Computed values

Formula; Symmetry; experiment; Method; net spin moment [μB/atom]
SrRuO3; Imma; SrRuO3 (Pnma): net moment 0.324 μB/atom (roughly, extrapolated to 0 K, by SQUID magnetometry, on a single crystal); PBEsol; 0.35